Simulation summary

According to r2SCAN, PbSn [I-4m2, no. 119] (4 GPa) has a calculated energy gap of 0.00 eV.

When NbAs (I41md) is measured, the band gap is 0 eV (metallic, no gap). At the PBEsol level, NbAs [P-6m2] shows a calculated energy gap of 0.00 eV.